At the DFT-r2SCAN level, Ca1 O5 Ti2 in C2/m, no. 12 shows a density of 3.98 g/cm³, an energy above competing phases of 154 meV/atom and a cohesive energy of 6.46 eV/atom.
At the DFT-r2SCAN level, C2 Ru1 Th2 in I4/mmm, no. 139 shows an energy of formation of -0.35 eV/atom.
At the r²SCAN+rVV10 level, Li1 O6 Rb1 Sb2 in P-1, no. 2 shows a shear modulus of 43 GPa and a Young's modulus of 110 GPa.
At the r²SCAN+rVV10 level, Nd<sub>3</sub>(OH)<sub>9</sub>·4H<sub>2</sub>O in P2<sub>1</sub>/m, no. 11 (remark: 4f levels left out) shows a calculated band gap of 4.67 eV.
According to DFT-HSE06, NaBaAu3Sb2 in R-3m has a calculated band gap of 0.00 eV.
At the PBEsol+DMFT at 600 K, paramagnetic level, F1 Fe1 H2 O2 in C2, no. 5 (double counting: following, kelvin: 600) shows a paramagnet's gap by DMFT of 4.4 eV, a paramagnet's largest lasting local moment along one axis by DMFT of 4.7 μB and a largest instantaneous local moment along one axis by DMFT of 4.77 μB.
At the DFT-HSE06 level, BST50 in Cm, no. 8 shows a calculated least direct gap of 3.97 eV. In experiments on BaSrTi2O6 (alloy, Pm-3m), the smallest direct gap is 3.96 eV (film, optical transmittance).
At the DFT-HSE06 level, beryllium aluminate in P6<sub>3</sub>mc, no. 186 shows a bulk modulus in HSE06 of 235 GPa, a shear modulus in HSE06 of 166 GPa and a Young's modulus in HSE06 of 402 GPa. Experimentally, BeAl2O4 (Pnma) has a bulk modulus of 242 GPa (high-pressure X-ray diffraction), a shear modulus of 160 GPa (single crystal, aggregate average of measured single-crystal elastic constants) and a Young's modulus of 446 GPa.
According to DFT-r2SCAN, Fe3 Ni1 in P4<sub>2</sub>/mmc, no. 131 has a density of 8.10 g/cm³, an energy above competing phases of 26 meV/atom, a cohesive energy of 4.70 eV/atom and a states at Fermi level of 0.70 per eV per atom.
At the DFT-r2SCAN level, Bi2 Mn2 Ni3 O12 in R-3, no. 148 shows a net moment of 0.21 μB/atom.
At the DFT-PBE level, UPtGa2 in Cmcm shows a calculated band gap of 0.00 eV.
According to an optimally tuned hybrid (PBE-based), In1 O6 Sb1 Sr2 in P2<sub>1</sub>/c, no. 14 has a tuned share of exact exchange at short range of 25.1 % and a spread of the Wannier function that it's tuned on of 1.08 Å².
At the DFT-r2SCAN level, LuCmO3 in Cmcm shows a volume of 13.6 Å³/atom.
At the DFT-PBE level, La2Co3Ge5 in Ibam shows a largest atomic moment of 0.72 μB, a magnetisation of 0.05 T, a size of the spin polarisation at Fermi level of 8 % and a lead of parallel spins over the best other order of 2 meV per magnetic atom.
At the r²SCAN with independent particles and HSE06's gap level, La1 Sc1 Se3 in Pnma, no. 62 (gap: HSE06, wavelength: 589, thickness: 500) shows a spread of the onset of absorption between polarisations of 0.14 eV, an absorption coefficient at 589 nm of 0.00 per μm, a limiting solar efficiency of a film 500 nm thick of 13.6 % and an electronic permittivity by independent particles of 7.63.
At the r²SCAN0 level, Cl6 Lu1 Y1 in Fm-3m, no. 225 shows a calculated least direct gap of 6.59 eV and a density of 2.80 g/cm³.
At the r²SCAN+U level, Cr1 Cu3 F12 in R-3c, no. 167 shows a volume of 11.0 Å³/atom.
According to a fit to the RPA's screening (on r²SCAN's bands), Cd1 Cl1 S2 Sb1 in Pnma, no. 62 has an inverse range of the screening of 1.26 Å⁻¹.
At the DFT-r2SCAN level, Os1 P1 S1 in P2<sub>1</sub>/c, no. 14 shows a net moment of 0.00 μB/atom.
According to DFT-HSE06, K2Tl3I5 in C2/m has a calculated band gap of 3.29 eV.
At the DFT-r2SCAN level, LaOsSi in P4/nmm shows a net moment of 0.00 μB/atom.
At the DFT-r2SCAN level, Ge2 Li1 O6 Sc1 in Pmn2<sub>1</sub>, no. 31 shows an energy of formation of -2.35 eV/atom.
At the r²SCAN+rVV10 level, LiHo(CN2)2 in C2/m shows an energy of formation of -0.90 eV/atom.
At the diffusion Monte Carlo on cohesion (with LDA's fixed nodes, against r²SCAN+rVV10) level, iodine trichloride in P-1, no. 2 shows a correction by diffusion Monte Carlo to the cohesive energy of -0.26 eV per atom.